HSE06 run on tetragonal La₃Ge₆N₁₁ (No. 100) finished: calculated energy gap = 4.25 eV
HSE06 run on K4OI2 (I4/mmm) finished: calculated energy gap = 2.53 eV
r2SCAN run on B2 YIn finished: calculated energy gap = 0.00 eV
r²SCAN+rVV10 run on trigonal HfZrGeBr₂ (No. 156) finished: calculated energy gap = 0.00 eV
G0W0 with spin-orbit coupling run on hexagonal boron nitride (No. 187) finished: calculated energy gap = 6.09 eV; vs experimental value: BN (hexagonal (h-BN), P63/mmc): band gap 5.8 eV (reflection)
r²SCANh run on monoclinic tungsten(V) oxytribromide (No. 5) finished: calculated energy gap = 1.30 eV
HSE06 run on monoclinic TlCrSnS₄ (No. 6) finished: calculated energy gap = 1.23 eV
HSE06 run on SrIBr (Pnma) finished: calculated energy gap = 4.57 eV; vs experimental value: optical gap 5.7 eV (78 K)
G0W0 with spin-orbit coupling run on Rb2MgSiSe4 (C2) finished: calculated energy gap = 4.42 eV
HSE06 run on monoclinic sodium metaantimonite (No. 15) finished: calculated energy gap = 2.19 eV
PBEsol run on half-Heusler LiCdSb finished: calculated energy gap = 0.31 eV
r2SCAN run on CaPtRh2O6 (Cmcm) finished: calculated energy gap = 1.62 eV
HSE06 run on rhombohedral DyCuIn₂Te₃ (No. 160) (remark: 4f levels left out) finished: calculated energy gap = 0.00 eV
HSE06 run on tetragonal Cs₂ZnBrF₃ (No. 99) finished: calculated energy gap = 3.95 eV
HSE06 run on KWO2N (Pbcm) finished: calculated energy gap = 3.79 eV
PBEsol run on hexagonal HfNbN₂ (No. 194) finished: calculated energy gap = 0.00 eV
r2SCAN run on Ti4C3O (Pm-3m) finished: calculated energy gap = 0.00 eV
r²SCAN+rVV10 run on monoclinic KNa₂PO₄ (No. 11) finished: calculated energy gap = 5.09 eV
an optimally tuned hybrid with spin-orbit coupling run on monoclinic Cs₂Al₂O₃(O₂) (No. 12) finished: calculated energy gap = 7.17 eV
PBEsol run on Hf4CN3 (I4/mmm) finished: calculated energy gap = 0.00 eV
G0W0 with spin-orbit coupling run on orthorhombic Zn(NH₃)CN₂ (No. 19) finished: calculated energy gap = 5.63 eV
HSE06 run on tetragonal CaZn₄O₅ (No. 82) finished: calculated energy gap = 3.04 eV
r2SCAN run on tetragonal ZrHS (No. 129) finished: calculated energy gap = 0.00 eV
DD-r²SCANH with spin-orbit coupling run on monoclinic SbAsO₄ (No. 11) finished: calculated energy gap = 5.80 eV